Calculated properties

* InSbSeTe$_{2}$, neutral vacancy on the tellurium sublattice (VTe) (next to 3 In) in a sheet, cell size N$_{atoms}$ = 35: hybrid DFT (HSE06) vertical distance between the top and bottom atoms 6.845 Å, average nearest-neighbor outward relaxation at the defect site 0.390 Å, largest displacement magnitude among host-lattice atoms 0.407 Å
* LaIr2SnSb [P4/nmm], (100) surface, 4.4 Å film: rev-vdW-DF2 (remark: doubtful: it includes the strain energy of another functional's geometry) surface energy σ 0.8 J/m^2
* MAX-phase V$_{2}$GaC: r2SCAN+SOC (remark: doubtful: it includes the strain energy of another functional's geometry) E$_{form}$ -0.6 eV atom⁻¹
* Ca$_{2}$RuZn$_{3}$ [#166], sodium-on-calcium substitution (NaCa), substituted fraction x = 1/8: optB86b-vdW (remark: doubtful: it includes the strain energy of another functional's geometry) substitution energy E$_{sub}$ 0.8 eV
* CaPt$_{2}$AuO$_{6}$ [#12], fluorine-on-oxygen substitution (FO) (3-fold site), substituted fraction x = 1/18: DFT (r2SCAN) near-Fermi-level density of states (DOS, window half-width ≈ 0.4 eV) 0.271 states/eV per atom
* (110) Rb$_{2}$SiF$_{6}$ surface [#225], slab thickness = 5.9 Å: DFT-PBEsol electron affinity (EA) 1.4 eV
* rock-salt GaP [Fm-3m], (001) surface, 10.2 Å film: rSCAN (remark: doubtful: it includes the strain energy of another functional's geometry) surface energy σ 0.4 J/m^2; vs experiment: GaP (zinc-blende, F-43m): surface energy 1.9 J/m² ((110) face)
* Pb$_{2}$SnS$_{2}$Se [#6], neutral oxygen interstitial (O$_{\mathrm{i}}$), 24-atom cell, μ$_{i}$ = μ$_{i}$(pure element): r2SCAN+rVV10 formation energy E$_{f}$ -1.0 eV
* CsRb3Mg4P4 [I4mm]: PET-OMat-S (machine-learned potential) bulk modulus K 21 GPa
* Mg$_{3}$ZrPt$_{2}$ [#26], neutral carbon interstitial (C$_{\mathrm{i}}$), cell size N$_{atoms}$ = 24: r2SCAN+SOC near-Fermi-level density of states (DOS, window half-width ≈ 0.4 eV) 0.397 states/eV per atom
* Y5Sn3 [I4/mcm]: DFT (r2SCAN) volume 28 Å^3/atom; vs experiment: Y5Sn3 (P63/mcm): volume 28.03 Å³/atom (diffraction)
* (100) SrMoNiP$_{2}$ surface [#119], slab thickness = 3.9 Å: TM near-Fermi-level density of states (DOS, window half-width ≈ 0.2 eV) 0.401 states/eV per atom, spin polarisation near the Fermi level -52.35 %